Computed values

DFT (r2SCAN) run on Ir1 Ni1 Te6 [R-3, No. 148] finished: shear modulus μ = 20.4 GPa, modulus of elasticity = 55.9 GPa, Poisson ratio = 0.37, density ρ = 8.56 g/cc, bulk modulus −V(∂P/∂V) = 70.9 GPa, universal anisotropy factor AU = 3.1
DFT (r2SCAN) run on tetragonal LaOF [P4/nmm] finished: shear modulus μ = 51.9 GPa, modulus of elasticity = 135 GPa, Poisson ratio = 0.30, density ρ = 5.97 g/cc, bulk modulus −V(∂P/∂V) = 114 GPa, universal anisotropy factor AU = 0.35; vs experiment: LaOF (phase not stated): density 6.02 g/cm³
DFT (r2SCAN) run on Cu2 S3 Si1 Te1 Zn1 [Cm, No. 8] finished: shear modulus μ = 34.3 GPa, modulus of elasticity = 89.6 GPa, Poisson ratio = 0.30, density ρ = 4.65 g/cc, bulk modulus −V(∂P/∂V) = 76.3 GPa, universal anisotropy factor AU = 0.82
DFT (r2SCAN) run on Cu5 Ni1 Sc6 [Cmmm, No. 65] finished: shear modulus μ = 44.4 GPa, modulus of elasticity = 116 GPa, Poisson ratio = 0.31, density ρ = 5.35 g/cc, bulk modulus −V(∂P/∂V) = 99.2 GPa, universal anisotropy factor AU = 0.04
DFT (r2SCAN) run on F8 Sr1 Y2 [P4/mmm, No. 123] finished: shear modulus μ = 40.2 GPa, modulus of elasticity = 102 GPa, Poisson ratio = 0.27, density ρ = 4.09 g/cc, bulk modulus −V(∂P/∂V) = 70.4 GPa, universal anisotropy factor AU = 0.37
r2SCAN+rVV10 run on Bi12 La1 Ni4 [Im-3, No. 204] finished: shear modulus μ = 21.5 GPa, modulus of elasticity = 58.6 GPa, Poisson ratio = 0.36, density ρ = 10.7 g/cc, bulk modulus −V(∂P/∂V) = 71.9 GPa, universal anisotropy factor AU = 0.71
DFT (r2SCAN) run on WFe2Pt [I-4m2] finished: shear modulus μ = 85.5 GPa, modulus of elasticity = 229 GPa, Poisson ratio = 0.34, density ρ = 15.1 g/cc, bulk modulus −V(∂P/∂V) = 236 GPa, universal anisotropy factor AU = 2.5
DFT (r2SCAN) run on Ir2 Pd1 Rh1 [R-3m, No. 166] finished: shear modulus μ = 153 GPa, modulus of elasticity = 392 GPa, Poisson ratio = 0.28, density ρ = 17.3 g/cc, bulk modulus −V(∂P/∂V) = 301 GPa, universal anisotropy factor AU = 0.34
DFT (r2SCAN) run on YBCO-247 (Ba4Y2Cu7O15) finished: shear modulus μ = 54.8 GPa, modulus of elasticity = 143 GPa, Poisson ratio = 0.31, density ρ = 6.28 g/cc, bulk modulus −V(∂P/∂V) = 117 GPa, universal anisotropy factor AU = 1.2
DFT (r2SCAN) run on double perovskite La2MgPtO6 finished: shear modulus μ = 71.3 GPa, modulus of elasticity = 186 GPa, Poisson ratio = 0.30, density ρ = 7.89 g/cc, bulk modulus −V(∂P/∂V) = 156 GPa, universal anisotropy factor AU = 0.35
DFT (r2SCAN) run on La2 P4 Rh3 Ti1 [P-4m2, No. 115] finished: shear modulus μ = 64.1 GPa, modulus of elasticity = 167 GPa, Poisson ratio = 0.30, density ρ = 7.19 g/cc, bulk modulus −V(∂P/∂V) = 141 GPa, universal anisotropy factor AU = 0.14
DFT (r2SCAN) run on F3 O2 Pt2 [C2/c, No. 15] finished: shear modulus μ = 37.0 GPa, modulus of elasticity = 101 GPa, Poisson ratio = 0.36, density ρ = 9.66 g/cc, bulk modulus −V(∂P/∂V) = 119 GPa, universal anisotropy factor AU = 1.4
r2SCAN+rVV10 run on Al2 Cl8 Cu1 [P21/c, No. 14] finished: shear modulus μ = 6.2 GPa, modulus of elasticity = 15.7 GPa, Poisson ratio = 0.27, density ρ = 2.39 g/cc, bulk modulus −V(∂P/∂V) = 10.9 GPa, universal anisotropy factor AU = 0.97
r2SCAN+rVV10 run on Ba2 K3 S6 U1 [C2/m, No. 12] finished: shear modulus μ = 19.5 GPa, modulus of elasticity = 48.9 GPa, Poisson ratio = 0.26, density ρ = 3.81 g/cc, bulk modulus −V(∂P/∂V) = 32.4 GPa, universal anisotropy factor AU = 0.36
DFT (r2SCAN) run on Co1 Fe1 Zn2 [P4mm, No. 99] finished: shear modulus μ = 66.9 GPa, modulus of elasticity = 172 GPa, Poisson ratio = 0.29, density ρ = 8.14 g/cc, bulk modulus −V(∂P/∂V) = 133 GPa, universal anisotropy factor AU = 1.7
r2SCAN+rVV10 run on C7H14N2O4 [P-1, No. 2] finished: shear modulus μ = 6.0 GPa, modulus of elasticity = 16.1 GPa, Poisson ratio = 0.34, density ρ = 1.42 g/cc, bulk modulus −V(∂P/∂V) = 15.0 GPa, universal anisotropy factor AU = 1.8
DFT (r2SCAN) run on Hf2 N4 Sc3 [C2/m, No. 12] finished: shear modulus μ = 128 GPa, modulus of elasticity = 314 GPa, Poisson ratio = 0.22, density ρ = 7.89 g/cc, bulk modulus −V(∂P/∂V) = 189 GPa, universal anisotropy factor AU = 0.17
r2SCAN+U run on Ca2InMoO6 [C2/m] finished: shear modulus μ = 66.4 GPa, modulus of elasticity = 175 GPa, Poisson ratio = 0.32, density ρ = 5.12 g/cc, bulk modulus −V(∂P/∂V) = 157 GPa, universal anisotropy factor AU = 0.36
DFT (r2SCAN) run on Am1 I3 O9 [P21/c, No. 14] finished: shear modulus μ = 18.0 GPa, modulus of elasticity = 44.9 GPa, Poisson ratio = 0.25, density ρ = 6.11 g/cc, bulk modulus −V(∂P/∂V) = 28.1 GPa, universal anisotropy factor AU = 0.96
r2SCAN+rVV10 run on La2NiBi [Pnma] finished: shear modulus μ = 28.9 GPa, modulus of elasticity = 73.4 GPa, Poisson ratio = 0.27, density ρ = 7.89 g/cc, bulk modulus −V(∂P/∂V) = 52.6 GPa, universal anisotropy factor AU = 0.15
DFT (r2SCAN) run on Hg1 S2 Zn1 [P3m1, No. 156] finished: shear modulus μ = 22.2 GPa, modulus of elasticity = 59.9 GPa, Poisson ratio = 0.35, density ρ = 6.06 g/cc, bulk modulus −V(∂P/∂V) = 64.6 GPa, universal anisotropy factor AU = 0.32
r2SCAN+rVV10 run on Li2 Rb2 Te4 Th1 [C2/m, No. 12] finished: shear modulus μ = 14.4 GPa, modulus of elasticity = 36.1 GPa, Poisson ratio = 0.26, density ρ = 5.00 g/cc, bulk modulus −V(∂P/∂V) = 24.9 GPa, universal anisotropy factor AU = 0.30
DFT (r2SCAN) run on As1 P1 Y2 [R-3m, No. 166] finished: shear modulus μ = 60.5 GPa, modulus of elasticity = 147 GPa, Poisson ratio = 0.21, density ρ = 4.95 g/cc, bulk modulus −V(∂P/∂V) = 85.6 GPa, universal anisotropy factor AU = 0.38
DFT (r2SCAN) run on Ni2 S6 Ta9 [P-62m, No. 189] finished: shear modulus μ = 66.3 GPa, modulus of elasticity = 172 GPa, Poisson ratio = 0.30, density ρ = 10.7 g/cc, bulk modulus −V(∂P/∂V) = 140 GPa, universal anisotropy factor AU = 0.14
DFT (r2SCAN) run on NiB [Cmcm] finished: shear modulus μ = 121 GPa, modulus of elasticity = 317 GPa, Poisson ratio = 0.31, density ρ = 7.31 g/cc, bulk modulus −V(∂P/∂V) = 276 GPa, universal anisotropy factor AU = 0.28; vs experiment: density 7.13 g/cm³ (CrB type)
r2SCAN+rVV10 run on SrS2O6 [R3] finished: shear modulus μ = 4.4 GPa, modulus of elasticity = 11.6 GPa, Poisson ratio = 0.32, density ρ = 2.50 g/cc, bulk modulus −V(∂P/∂V) = 8.8 GPa, universal anisotropy factor AU = 5.5
DFT (r2SCAN) run on KNp(SO4)2 [P-1] finished: shear modulus μ = 27.0 GPa, modulus of elasticity = 69.2 GPa, Poisson ratio = 0.28, density ρ = 4.88 g/cc, bulk modulus −V(∂P/∂V) = 51.8 GPa, universal anisotropy factor AU = 1.2
DFT (r2SCAN) run on Cu1 Pt1 Zr1 [I4mm, No. 107] finished: shear modulus μ = 61.9 GPa, modulus of elasticity = 165 GPa, Poisson ratio = 0.34, density ρ = 11.8 g/cc, bulk modulus −V(∂P/∂V) = 168 GPa, universal anisotropy factor AU = 0.95
DFT (r2SCAN) run on Ta3W [Cm] finished: shear modulus μ = 67.7 GPa, modulus of elasticity = 185 GPa, Poisson ratio = 0.36, density ρ = 17.3 g/cc, bulk modulus −V(∂P/∂V) = 226 GPa, universal anisotropy factor AU = 0.00
DFT (r2SCAN) run on YRh2GeSi [I4mm] finished: shear modulus μ = 84.0 GPa, modulus of elasticity = 213 GPa, Poisson ratio = 0.27, density ρ = 7.82 g/cc, bulk modulus −V(∂P/∂V) = 154 GPa, universal anisotropy factor AU = 0.20
DFT (r2SCAN) run on cubic spinel Zn2GeO4 finished: shear modulus μ = 74.9 GPa, modulus of elasticity = 199 GPa, Poisson ratio = 0.33, density ρ = 6.15 g/cc, bulk modulus −V(∂P/∂V) = 195 GPa, universal anisotropy factor AU = 0.35; vs experiment: Zn2GeO4 (R-3): density 4.823 g/cm³, bulk modulus 117.8 GPa (powder, 295 K, synchrotron X-ray diffraction in a diamond anvil cell)
DFT (r2SCAN) run on La2MgRh4Ga3 [P-4m2] finished: shear modulus μ = 28.2 GPa, modulus of elasticity = 78.2 GPa, Poisson ratio = 0.39, density ρ = 8.02 g/cc, bulk modulus −V(∂P/∂V) = 115 GPa, universal anisotropy factor AU = 0.46